DFT results

Ba2SrCaP2O (space group Cmcm, no. 63) was studied in SevenNet-0 (machine-learned potential), where its bulk modulus K equals 48 GPa.
baddeleyite-type TiO2 (+3% axial strain in the [010] direction) was studied in PET-OMat-S (machine-learned potential), where its average volume per atom equals 10.1 Å^3/atom. Measurements on unstrained TiO2 (P21/c) find a volume of 8.68 Å³/atom (diffraction).
Ca2AgCuS2F2 (space group P-4m2, no. 115) (cell parameters taken from Sr2AgCuS2F2) was studied in DFT-PBEsol, where its calculated energy gap equals 0.90 eV.
CO2 (space group P42/mnm) (started as P41212) was studied in GAM (remark: doubtful: it includes the strain energy of another functional's geometry), where its E_form equals -1.31 eV/atom.
Ta2MnS2Se4 (space group P3m1, no. 156) (NM calculation) was studied in r2SCAN+rVV10 (remark: doubtful: it includes the strain energy of another functional's geometry), where its energy referenced to the solution from a ferromagnetic initial guess equals 1211 meV per Mn atom.
MnFe5Ga4 (space group P4/mmm) was studied in DFT (LDA), where its average volume per atom equals 11.0 Å^3/atom.
InSb (space group C2/m, no. 12) was studied in DFT-r2SCAN, where its E_form equals 0.14 eV/atom. In the lab, InSb (ZnS type, F-43m) shows a formation enthalpy of -30.7 kJ/mol (298 K).
Within MS0, Pb4SnS4Te (space group I4mm, no. 107) (remark: doubtful: it includes the strain energy of another functional's geometry) is found to have an E_form of -0.41 eV/atom.